DFT results

| Crystal | Space group | Theory | Remark | Result | observed |
|---|---|---|---|---|---|
| IIn₃Te | Cmcm | r2SCAN+rVV10 | - | magnetic moment per atom 0.00 μB per atom | - |
| Cs2GeCl4 | Cmcm | DFT-r2SCAN | - | optical dielectric constant calculated with r2SCAN 3.37 | - |
| beta-bismuth monoiodide | C2/m | r2SCAN+D4 | - | mean atomic volume 41.5 Å³/atom | volume = 39.78 Å³/atom (diffraction) |
| NpTc3C | Pm-3m | DFT-r2SCAN | - | flat-surface solar absorptance 38 %; localized surface plasmon resonance quality factor −ε1/ε2 at 633 nm 0.00; reflectance (633 nm) 57 %; light transmittance τv of a layer of thickness 10 nm under daylight illumination 18 %; ΔR between polarizations at 633 nm 0 points; Ep,mid/Ep,max of the three principal plasma energies 1 | - |
| CaSnZn | F4̄3m | DFT-HSE06 | without LO-TO splitting | top zone-centre optical mode 204 cm⁻¹ | - |
| CsN₃S₃ | R3m | DFT-r2SCAN | - | magnetic moment per atom 0.00 μB per atom | - |
| Te₂Zr₃ | I4/mmm | r2SCAN+D4 | - | localized surface plasmon resonance quality factor −ε1/ε2 at 633 nm 0.00; reflectance (633 nm) 35 %; flat-surface solar absorptance 59 % | - |
| Li7Cu4Si4 | P-43m | DFT-r2SCAN | - | density ρ 3.62 g cm⁻³; decomposition energy ΔEd (compound minus competing phases) 38 meV atom⁻¹; cohesive energy Ec 3.25 eV/atom; D(EF) 0.29 per eV per atom | - |